When Sn2TiTe6 in P-31m is calculated with mBEEF (remark: doubtful: it includes the strain energy of another functional's geometry), the enthalpy of formation is -0.3 eV per atom.

We ran r2SCAN on YInSe2 in R-3m and found that its cell parameter a is 4.137 Å and its unit cell dimension c is 23.16 Å.

We ran PBEsol on a neutral Ca vacancy in Ca2ScAg3 in P4/mmm (24-atom cell, from the pure elements) and found that its formation energy is 1.9 eV.

When a neutral N vacancy (site 2 of 6) in ScAl5N6 in P3m1 (48-atom cell) is calculated with r²SCAN+rVV10, the M_tot per cell is 1 μ_B and the largest local magnetic moment (spin contribution) is 0.095 μ_B.

When Al_In× (site 1 of 2) in monoclinic Al₃GaIn₂P₆ in #5 (36-site supercell, all Δμ = 0 relative to the elemental phases) is calculated with LDA (remark: doubtful: it includes the strain energy of another functional's geometry), the formation energy is -0.7 eV.

When a freestanding sheet of monoclinic Mo₂SeTe₃ in #8 (layer count 1) is calculated with v2-sregTM, the reciprocal of the direction-averaged inverse hole effective mass is 0.699 m₀.

We ran PBEsol on rhombohedral Cd₃Mg₂S₄Te in #160 and found that its reciprocal of the direction-averaged inverse hole effective mass is 0.397 m₀, its Voigt–Reuss–Hill shear modulus is 15.96 GPa, its Hill-averaged Young's modulus is 43.55 GPa, its elastic constant C11 is 81.67 GPa and its elastic constant C12 is 42.33 GPa.

We ran HSE06+D3 on a freestanding sheet of trigonal Hf₃S₄Se₂ in #157 (3 layers thick) and found that its cleavage energy Ecl is 0.3 J/m^2.

When the (11-20) surface of Ta2NbSiC4 in P3m1 (8.2 Å film) is calculated with r2SCAN, the WF is 4.1 eV.

When Au substituting for Pt (site 1 of 3) in Yb3Pt4 in R-3 (1 in 16) is calculated with PBEsol, the substitutional energy is 0.3 eV.

We ran PBEsol on the (1 1 0) surface plane of orthorhombic MoNiO₄ in #63 (14.1-Å-thick slab) and found that its VBM depth below vacuum is 4.5 eV.

We ran HSE06 on Asᵢ× in tetragonal AsIn₄PSb₂ in #121 (32-site supercell, all Δμ = 0 relative to the elemental phases) (remark: doubtful) and found that its formation energy is 2.5 eV.

We ran BEEF-vdW on the (112̄0) surface plane of hexagonal AgAuK₂Te₂ in #187 (9.4-Å-thick slab) and found that its computed bandgap is 1.7 eV.

When Mn_Al× in rhombohedral AlMn₃Sc₂ in #166 (24-site supercell, all Δμ = 0 relative to the elemental phases) is calculated with r2SCAN (remark: doubtful), the formation energy is 0.0 eV.

We ran HSE06 on tetragonal O₃SrTi and found that its enthalpy of formation is -3.3 eV per atom. Experimentally, O3SrTi (Pm-3m) has a formation enthalpy of -1672.4 kJ/mol, or -3.4666 eV/atom (298 K).

We ran SevenNet-0 (machine-learned potential) on tetragonal Co₂Ti₃W in #123 and found that its Voigt–Reuss–Hill shear modulus is 14.24 GPa, its Hill-averaged Young's modulus is 41.59 GPa, its elastic constant C11 is 225.6 GPa, its elastic constant C12 is 150.1 GPa, its elastic constant C13 is 159.9 GPa and its elastic constant C33 is 199.1 GPa.

We ran r2SCAN on Hᵢ× in triclinic CdSe₂Sn in #2 (periodic cell with 24 atoms) and found that its maximum host-atom displacement is 0.342 Å.

We ran r2SCAN on V_Sn× (site 1 of 2) in monoclinic Ge₅Sn in #8 (periodic cell with 36 atoms) and found that its mean radial displacement of the defect's first coordination shell (positive outward) is -0.367 Å and its maximum host-atom displacement is 0.568 Å.

We ran r²SCAN+rVV10 on Pb_Ge in hexagonal Ge₃Ti₅ in #193 (1 of 12 replaced) and found that its substitutional energy is 2.1 eV.

When As substituting for P (site 1 of 2) in BaGe7P12 in R-3 (1 in 24) is calculated with optB88-vdW, the computed largest spacing between adjacent energy levels near the Fermi level is 1.038 eV and the computed HOMO-LUMO energy gap ΔEHL is 1.038 eV. Experiment gives undoped BaGe7P12 (R-3) a band gap of 1.6 eV (powder, diffuse reflectance).

When tetragonal Nb₄Si₃Ta in #140 is calculated with r²SCAN+SOC, the density of electronic states g(E) within roughly 0.4 eV on either side of the Fermi level is 0.507 states/eV per atom.

We ran HSE12 on a freestanding sheet of monoclinic Br₆CdV₂ in #12 (layer count 1) (remark: not the ground state) and found that its net spin moment is 0.7 μ_B/atom.

We ran HSE06 on the (1 1 0) surface plane of orthorhombic CdTe₂Zn in #26 (11.5-Å-thick slab) and found that its average nearest-neighbor distance is 2.662 Å, its vertical distance between the film's topmost and bottommost nuclei is 9.500 Å and its shortest interatomic distance is 2.540 Å.

We ran HSE06 on monoclinic GeSe₂Sn in #8 (remark: doubtful: the k-points may have missed a band edge, or a crossing of bands) and found that its computed HOMO-LUMO energy gap ΔEHL is 0.174 eV.